{"compound": "epsilon-FeSi", "space_group": "P213", "system": "(001) surface, 8.8 Å film", "method": "r²SCAN", "remark": "doubtful: it includes the strain energy of another functional's geometry", "surface energy γ [J/m²]": 2.72}
{"compound": "AuCuSn2", "space_group": "Imm2, #44", "method": "PET-OMat-S (machine-learned potential)", "K_0 [GPa]": 75}
{"compound": "ZnCd2Se2Te", "space_group": "P3m1, #156", "system": "Bi_Se center (next to 4 Cd), 25% Bi", "method": "GGA-PBEsol", "theoretical energy of the lowest unoccupied state relative to the highest occupied state [eV]": 0.000}
{"compound": "TiTaCN", "space_group": "R3m, #160", "system": "neutral v_Ti center, 28-atom cell", "method": "GGA-PBE", "mean outward displacement of first-shell atoms from the defect site [Å]": 0.067, "greatest distance moved by any host atom [Å]": 0.136}
{"compound": "WC-type niobium mononitride", "system": "C_N center, 1 in 18", "method": "SevenNet-0 (machine-learned potential)", "ΔE_sub [eV]": 1.73}
{"compound": "HfNbC2", "space_group": "P4/mmm, #123", "system": "neutral B_i center, 32-atom cell", "method": "GGA-PBEsol", "N(E) within ~0.4 eV of E_F [states/eV per atom]": 0.282}
{"compound": "antifluorite disodium oxide", "method": "GGA-PBE", "relative permittivity ε_r (electronic contribution, averaged over directions)": 3.246, "long-wavelength refractive index n_∞ averaged over polarisation directions": 1.802, "optical birefringence (extraordinary minus ordinary)": 0.000}
{"compound": "RuCo(001) surface", "space_group": "P2/m, #10", "system": "12.7 Å film", "method": "GGA-PBE", "mean NN distance [Å]": 2.518, "z_max − z_min of the slab's atomic positions [Å]": 10.58, "shortest interatomic contact [Å]": 2.475}
{"compound": "M'-type yttrium tantalate(010) surface", "system": "16.3 Å film", "method": "GGA-PBE", "conduction band minimum below the vacuum level [eV]": 3.38}
{"compound": "InN (indium(III) nitride)", "system": "(11-20) face, 9.0 Å film", "method": "PET-OMAD-S (machine-learned potential)", "surface energy γ [J/m²]": 1.43}
{"compound": "loellingite iron diarsenide(100) surface", "system": "15.8 Å film", "method": "GGA-PBE", "remark": "doubtful", "WF [eV]": 4.69}
{"compound": "NaSbSSe(11-20) surface", "space_group": "R3m, #160", "system": "8.1 Å film", "method": "HSE06@PBE", "theoretical band-gap energy [eV]": 2.06}
{"compound": "Zn2SO", "space_group": "P-4m2, #115", "method": "AM05", "Debye temperature derived from elastic moduli [K]": 367.8}
{"compound": "GeZrO4(100) surface", "space_group": "Cmmm, #65", "system": "13.1 Å film", "method": "GGA-PBE", "remark": "doubtful: it includes the strain energy of another functional's geometry", "surface energy γ [J/m²]": 0.68}
{"compound": "CoNi3Si8", "space_group": "Pm-3m, #221", "system": "neutral Ni_Si center, 24-atom cell", "method": "GGA-PBEsol", "mean outward displacement of first-shell atoms from the defect site [Å]": 0.082, "greatest distance moved by any host atom [Å]": 0.096}
{"compound": "In3Al2GaSb6", "space_group": "C2, #5", "method": "GGA-PBEsol", "mixing energy relative to InGaSb2 and InAlSb2 in the P-4m2 structure [meV/atom]": 0.938}
{"compound": "HfZr2N3", "space_group": "Cm, #8", "system": "neutral v_N center (site 1 of 6), 36-atom cell", "method": "r²SCAN", "N(E) within ~0.4 eV of E_F [states/eV per atom]": 0.275}
{"compound": "ZnAl6SiN8", "space_group": "Pm, #6", "system": "neutral v_Al center (site 1 of 4), 32-atom cell", "method": "GGA-PBE", "total magnetic moment per cell [Bohr magnetons]": 3, "highest spin magnetic moment among all atomic sites [Bohr magnetons]": 0.531}
{"compound": "In3AlO6", "space_group": "R3, #146", "system": "Sn_In center (site 1 of 3), 1 in 12", "method": "DFT-LDA", "ΔE_sub [eV]": 0.86}
{"compound": "SrZrBi2", "space_group": "R-3m, #166", "method": "GGA-PBEsol", "atomic volume [Å^3/atom]": 30.9}
{"compound": "alpha-tin", "space_group": "Fd-3m, #227", "observed": "bulk modulus 42.6 GPa (α (diamond cubic))", "method": "r²SCAN", "K_0 [GPa]": 44}
{"compound": "InBr (indium(I) bromide)", "space_group": "Cmcm, #63", "observed": "a = 4.46, b = 12.39, c = 4.73 Å (diffraction, on the paper's own axes)", "method": "rev-vdW-DF2", "cell length a [Å]": 4.509, "lattice parameter b [Å]": 12.34, "unit cell dimension c [Å]": 4.628}
{"compound": "PdSe2 (palladium diselenide)", "space_group": "Pa-3, #205", "system": "Au_Pd center, 1 in 8", "method": "GGA-PBE", "ΔE_sub [eV]": 0.94}
{"compound": "CuPt-ordered GaAlAs2(11-20) surface", "space_group": "R3m, #160", "system": "4.0 Å film", "method": "GGA-PBE", "valence band maximum below the vacuum level [eV]": 5.47}
{"compound": "GaAlP2", "space_group": "Pmc21, #26", "method": "GGA-PBE", "atomic volume [Å^3/atom]": 20.9}
{"compound": "Ge4Si3C(11-20) surface", "space_group": "P3m1, #156", "system": "9.4 Å film", "method": "GGA-PBEsol", "N(E) within ~0.2 eV of E_F [states/eV per atom]": 0.214}
{"compound": "Al4Sb2AsP", "space_group": "P-42m, #111", "method": "PET-OMat-S+D3(BJ) (machine-learned potential)", "Voigt–Reuss–Hill shear modulus [GPa]": 34.24, "Hill-averaged Young's modulus [GPa]": 87.60, "maximum zone-centre phonon frequency ω_max of the modelled cell [1/cm]": 376.4, "mixing energy relative to Al4As3P and Al4Sb3P in the P-43m structure [meV/atom]": 18.14}
{"compound": "HfSn2SSe5", "space_group": "Cm, #8", "system": "nanosheet, 2 layers", "method": "PBE+D3(BJ)", "remark": "doubtful", "conduction band minimum below the vacuum level [eV]": 5.48}
{"compound": "MoSi2-type Hf2Cu", "system": "Pt_Cu center, under -0.8% of biaxial strain in the (001) plane, 1 in 9", "method": "GGA-PBEsol", "remark": "doubtful", "unit cell dimension c [Å]": 11.18}
{"compound": "Sc2InN3(10-10) surface", "space_group": "P-3m1, #164", "system": "11.2 Å film", "method": "GGA-PBEsol", "conduction band minimum below the vacuum level [eV]": 3.41}
{"compound": "MoSi4C5", "space_group": "P3m1, #156", "method": "PET-MAD-S 1.6 (machine-learned potential)", "elastic constant C44 [GPa]": 92.04, "Hill-averaged Poisson ratio": 0.248}
{"compound": "Si3C2Ge", "space_group": "I-4m2, #119", "system": "As_Ge center, 1 in 5", "method": "r²SCAN", "cell length a [Å]": 3.315, "average bond length at the dopant site (4 nearest neighbors) [Å]": 2.305, "per-atom volume change ΔV/V_0 [%]": 0.116}